## Ge4SiSn [Imm2, no. 44], pressurized to 3 GPa
GW (G0W0 from r2SCAN) results
calculated minimum direct band gap: 0.767 eV

## Al2Cu2S3Se [C2, no. 5], uniaxial [010] strain of +2%, laterally clamped
hybrid DFT (HSE06) results
calculated minimum direct band gap: 2.770 eV
energy difference ΔE with respect to the unstrained lattice: 2.481 meV/atom
axial stress under uniaxial loading (tensile positive): 2.024 GPa

## Na2PdClBr3 [Amm2]
evGW@r2SCAN results
calculated minimum direct band gap: 3.865 eV

## CaCl2 [Fm-3m]
B3PW91 results
calculated minimum direct band gap: 6.694 eV
measured: CaCl2 (Pnnm): band gap 10.5 eV (single crystal, XPS and quantum yield)

## AlBrS [C2/m, no. 12], in the AlSCl lattice
DD-r2SCANH results
calculated minimum direct band gap: 5.301 eV

## ThNF [R-3m]
hybrid DFT (HSE06) results
calculated minimum direct band gap: 3.273 eV
measured: band gap 3.0 eV (approximate experimental value)

## Bi4O4S3 [Amm2, no. 38]
DFT (PBEsol) results
calculated minimum direct band gap: 1.579 eV

## AcRbSeTe [R3m, no. 160], in the KAcSeTe lattice
hybrid DFT (HSE06) results
calculated minimum direct band gap: 3.094 eV